crystal & symmetry & case & theory & remark & result & lab value \\
\hline
chalcopyrite AlAgSe2 & - & - & GGA-PBEsol & - & density 5.048 g/cm³; mean distance to the nearest neighbour 2.455 Å; lattice constant a 5.908 Å; lattice constant c 11.04 Å; mean distance from Al to its 4 nearest neighbours 2.404 Å & density 5.07 g/cm³ (chalcopyrite, X-ray), a = 5.968, c = 10.77 Å (chalcopyrite, 298 K) \\
Al3Zn & Pm-3m & (111) surface, 13.9 Å film & LDA & doubtful: it includes the strain energy of another functional's geometry & surface energy 0.94 J/m2 & - \\
2H-MoS2 & P63/mmc & neutral Mo-on-S antisite, 24-atom cell & rVV10 & - & net spin moment of the cell 2 μB; largest spin moment on one atom 1.585 μB & - \\
β-Si3N4(0001) slab & #176 & film thickness 7.3 Å & GGA-PBE & - & calculated band gap 1.97 eV & bulk Si3N4 (amorphous): band gap 5.0 eV (298 K) \\
Ge3Sn3N8 & P-6 & - & HSE & - & calculated band gap 2.06 eV & - \\
InSc4N5 & #12 & C incorporated on the N sublattice (C_N) (next to 2 In and 4 Sc), substituted fraction x = 1/15 & GGA-PBE & - & substitution energy 3.51 eV & - \\
Ti3VO8 & C222 & - & r²SCAN & - & largest spin moment on one atom 0.936 μB & - \\
Hg2SeTe & P3m1 & Mn substituting for Hg (next to 1 Se and 3 Te), 1 in 18 & GGA-PBE & - & lattice constant a 4.551 Å; lattice constant c 7.468 Å; mean distance from the doped site to its 4 nearest neighbours 2.654 Å; change in volume per atom -1.112 % & - \\
γ-GaSe & R3m & sheet, 3 layers & rev-vdW-DF2 & - & mean electron mass 0.13 m_e & - \\
AlInZnO4(11-20) slab & #160 & film thickness 6.6 Å & r2SCAN+D3(BJ) & - & surface energy 1.47 J/m2 & - \\
B2PN & #115 & C incorporated on the P sublattice (C_P), substituted fraction x = 1/8 & GGA-PBE & doubtful & substitution energy -0.31 eV & - \\
Si2N2O & - & (010) surface slab, thickness ~8 Å, P replacing the outermost N atoms & GGA-PBEsol & - & ionization energy 5.41 eV & - \\
WMoSe2Te2 & P3m1 & neutral W vacancy (site 1 of 2), 36-atom cell, from the pure elements & rVV10 & - & defect formation energy 2.65 eV & - \\
SrAu2 & P6/mmm & (11-20) surface, 4.8 Å film & GGA-PBE & - & work function 4.40 eV & - \\
KMg2AsS & I-4m2 & - & GGA-PBE & - & lattice constant a 4.550 Å; lattice constant c 14.47 Å; density 2.159 g/cm³; mean distance to the nearest neighbour 2.587 Å; mean distance from K to its 4 nearest neighbours 3.217 Å & - \\
Cd6S5Se & #156 & As incorporated on the Se sublattice (As_Se), substituted fraction x = 1/4 & r²SCAN & - & lattice constant a 4.178 Å; lattice constant c 20.58 Å; mean distance from the doped site to its 4 nearest neighbours 2.597 Å; change in volume per atom -0.091 % & - \\
In8AuCuMn2 & #89 & - & MS2 & not the ground state & calculated band gap 0.00 eV & - \\
RuO2 & P42/mnm & (001) surface, 9.4 Å film & GGA-PBE & - & calculated band gap 0.00 eV & bulk RuO2 (P42/mnm): band gap 0 eV (a metal, no gap) \\
rutile (TiO2) & - & (1 0 0)-oriented surface, film thickness 6.9 Å & GGA-PBEsol & - & surface energy 0.94 J/m2 & TiO2 (rutile, P42/mnm): mean surface energy 2.2 J/m² (anhydrous surface) \\
NbSeTe & #164 & two-dimensional structure, 1-layer & PBE+D3(BJ) & doubtful & work function 5.24 eV & - \\
Co2CaAs2 & #139 & - & GGA-PBE & - & volume 16.6 Å³/atom & - \\
AlSc2N3(1 0 0) slab & #36 & film thickness 16.0 Å & PW91 & - & ionization energy 2.73 eV & - \\
GaCu2ScO4(11-20) slab & #164 & film thickness 4.6 Å & GGA-PBEsol & - & calculated smallest direct gap 0.898 eV & - \\
GaAlN2 & P3m1 & (11-20) surface, 7.8 Å film & HSE06@PBE & - & calculated band gap 3.50 eV & - \\
MoWS2Se2 & #187 & Sb incorporated on the S sublattice (Sb_S), substituted fraction x = 1/8 & optB88-vdW & - & calculated widest gap near the Fermi level 0.756 eV; calculated gap between filled and empty levels 0.000 eV & MoWS2Se2 (alloy, P63/mmc): optical gap 1.74 eV (nanostructure, UV-Vis absorbance) \\
LaSO(1 1 0) slab & #64 & film thickness 5.4 Å & HSE06@PBE & - & ionization energy 4.60 eV & - \\
RbAlO2 & Pna21 & (010) surface, 4.0 Å film & SevenNet-0 (machine-learned potential) & - & surface energy 1.05 J/m2 & - \\
cubic BP(1 1 0) slab & - & film thickness 9.6 Å & WC & doubtful: it includes the strain energy of another functional's geometry & surface energy 2.15 J/m2 & - \\
Al2CuCo & #123 & - & SevenNet-0 (machine-learned potential) & - & lowest optical phonon at the zone centre (negative if imaginary) 97.07 cm⁻¹ & - \\
Mg2Zn4SSe5 & P3m1 & - & PBE+D3(BJ) & doubtful: it includes the strain energy of another functional's geometry & energy of formation -0.84 eV/atom & - \\
Al2TaNbO8 & Cmmm & - & GGA-PBEsol & - & volume 10.3 Å³/atom & - \\
TiHfO4 & #47 & - & GLLB-SC & - & calculated band gap 3.88 eV & TiHfO4 (orthorhombic, Pbcn): optical gap 3.42 eV (film, as deposited, indirect allowed transition, XPS Hf:Ti 0.48:0.52, optical absorption) \\